Simulation summary

(10-10)-oriented intermetallic Ta2Ni3Zn surface (P6_3/mmc), film thickness 4.2 Å / AM05 / work function: 3.8 eV
Ag2AsSe3 (Imm2), (010) surface, 12.0 Å film / DFT-PBEsol / work function: 5.2 eV
SrZnIn2Sn (I4mm), (100) surface, 7.1 Å film / DFT (r2SCAN) / work function: 3.8 eV
(100)-oriented intermetallic BaAg2In2 surface (P4/nmm), film thickness 7.2 Å / DFT-PBEsol (remark: doubtful: the cells may differ in a second way, such as a distortion that only some of them made, so their differences needn't come from the stated change) / work function: 3.3 eV
yttrium palladium antimonide YPd2Sb, thin film exposing the (11-20) face, thickness t ≈ 11 Å (ordered-cell indices) / BLYP / work function: 3.5 eV
TaMnFeSn (F-43m), (110) surface, 12.9 Å film / DFT-PBEsol (remark: doubtful) / work function: 4.6 eV
intermetallic Pd8Ag, thin film exposing the (100) face, thickness ≈ 8 Å, indexed as {110} in the underlying cubic cell, Au substituted for the outermost Pd / MVS / work function: 4.8 eV
Ti6CN3 (P21/m), (100) surface, 8.0 Å film / hybrid DFT (HSE06) / work function: 3.2 eV
(10-10)-oriented intermetallic BaPt3 surface (R-3m), film thickness 3.9 Å / DFT (r2SCAN) / work function: 3.0 eV
Ti4Nb3 (I4/mmm), (101) surface, 9.7 Å film / DFT-PBEsol / work function: 3.7 eV
(100)-oriented intermetallic MgLaZn2In surface (I-4m2), film thickness 8.8 Å / hybrid DFT (HSE06) / work function: 3.6 eV
B19 TiAu (Pmma), (100) surface, 18.4 Å film / DFT-PBEsol / work function: 4.5 eV
Co2Ag3Cu (P3m1), (11-20) surface, 8.1 Å film / BEEF-vdW / work function: 4.4 eV
(110)-oriented intermetallic Y4AgAl3 surface (P4/mmm), film thickness 7.5 Å / DFT (r2SCAN) / work function: 3.6 eV
FePt2 (I4/mmm), (101) surface, 13.2 Å film / MS1 / work function: 4.9 eV
Fe5Pd7 (C2/m), (100) surface, 6.6 Å film / DFT (LDA) / work function: 4.6 eV
palladium silver sulfide PdAgS4 (P2/c), (010) slab, film thickness 7.7 Å / N12 / work function: 5.0 eV
RuCoGa2 (Fm-3m), (110) surface, 10.3 Å film / hybrid DFT (HSE06) / work function: 4.6 eV
tantalum selenide TaSe2 (P-6m2), 2D form, 4-layer / HSE06+D3(BJ) (remark: doubtful: the cells may differ in a second way, such as a distortion that only some of them made, so their differences needn't come from the stated change) / work function: 5.6 eV; vs lab value: TaSe2 (P63/mmc): work function = 5.5 eV (film, 4 layers, in-situ ultraviolet photoemission)
rammelsbergite (NiAs2) (Pnnm), (100) slab, film thickness 4.7 Å / DFT (r2SCAN) / work function: 4.9 eV
(010)-oriented Hf3Pd2NiGaAl2 surface (Amm2), film thickness 6.1 Å / hybrid DFT (HSE06) / work function: 4.1 eV
(001)-oriented intermetallic Rh5In6 surface (Immm), film thickness 13.6 Å / HSEsol / work function: 4.6 eV
Y5Sc4Rh4 (I4/m), (110) surface, 8.3 Å film / HISS / work function: 3.0 eV
niobium platinum germanide NbPtGe (P2_1/m), (010) slab, film thickness 5.8 Å / r2SCAN+SOC / work function: 4.6 eV
HfTi4N5 (I4/mmm), (110) surface, 8.6 Å film / AM05 / work function: 2.4 eV
(110)-oriented intermetallic Sc2RuCo surface (P4/mmm), film thickness 6.6 Å / HISS / work function: 4.1 eV
LaPd4Sn2 (P42/mnm), (100) surface, 4.0 Å film / DFT (r2SCAN) / work function: 4.4 eV
(010)-oriented intermetallic Sr3Mg2Au3Sn surface (Amm2), film thickness 20.2 Å / HSE12s / work function: 2.8 eV
barium copper arsenide BaCu4As2 (R-3m), (10-10) slab, film thickness 4.8 Å / DFT-PBEsol / work function: 3.7 eV
(100)-oriented intermetallic EuCuGa3 surface (I4mm), film thickness 6.3 Å / hybrid DFT (HSE06) (remark: not the ground state; doubtful) / work function: 3.9 eV
(110)-oriented intermetallic La2PdAl2 surface (C2/m), film thickness 8.4 Å / hybrid DFT (HSE06) / work function: 3.3 eV
(001)-oriented intermetallic WPd12 surface (Im-3), film thickness 7.3 Å / hybrid DFT (HSE06) / work function: 4.9 eV